Computed values

- AlO [P41212], on the lattice of GaO: r2SCAN single-crystal elastic constant C13 53.80 GPa, single-crystal elastic constant C33 187.8 GPa, single-crystal elastic constant C44 52.58 GPa, ν_H 0.269, polycrystalline longitudinal sound velocity 8.060 km s⁻¹, transverse elastic wave velocity in the polycrystal 4.532 km s⁻¹
- HgSe [P3221]: LDA orientationally averaged effective hole mass (harmonic average) 7.662 m₀ [lab value: HgSe (zinc blende, F-43m): hole mass 0.78 m_e]
- Sn4H6Cl10Ge4 [P-1]: MS0 (remark: doubtful) orientationally averaged effective hole mass (harmonic average) 6.299 m₀
- CrRu2Pt6 [C2/m], on the lattice of CrRu2Rh6: r2SCAN mean nearest-neighbour (NN) spacing 2.586 angstrom, mean Pt-site bond distance (CN = 12) 2.683 angstrom
- Re2Co2Pd2GaAl [P-4m2]: PBEsol incompressibility 232 GPa
- Cs2Ag2HfS4 [C222], on the lattice of Cs2Na2HfS4: PBEsol calculated smallest direct gap 2.144 eV
- Ag8Pb [I4/mmm]: PBEsol formation energy per atom 0.0 eV atom⁻¹
- KTi2PbO6 [C2/c]: r2SCAN V/N 16 Å3/atom
- V5Si [Cmmm], at 5 GPa: N12 calculated E_gap 0.0 eV
- C6H6Cl2N2O [P-1]: HSE06+D3 (remark: doubtful) orientationally averaged effective hole mass (harmonic average) 3.029 m₀
- HfRh2Cu [P4/mmm]: PET-MAD-S 1.6 (machine-learned potential) single-crystal elastic constant C44 110.9 GPa, ν_H 0.303, polycrystalline longitudinal sound velocity 5.118 km s⁻¹, transverse elastic wave velocity in the polycrystal 2.721 km s⁻¹, Debye temperature from elastic constants 370.8 K
- Cd2Al3GaSe8 [C2]: M06-2X calculated E_gap 5.4 eV
- Dy2Si2O7 [C2/m]: HSE06 effective mass of electrons 0.94 m₀
- alpha-cristobalite GeO2 [P41212]: HSE06 V/N 16 Å3/atom [lab value: GeO2 (P42/mnm): volume 9.26 Å³/atom (diffraction)]
- PbWO3 [Cmmm]: r2SCAN V/N 13 Å3/atom
- IrSn [Cmcm]: PBEsol N(E) within ~0.4 eV of E_F 0.448 states/eV per atom, total energy with respect to the Cmcm structure 0.55 meV per atom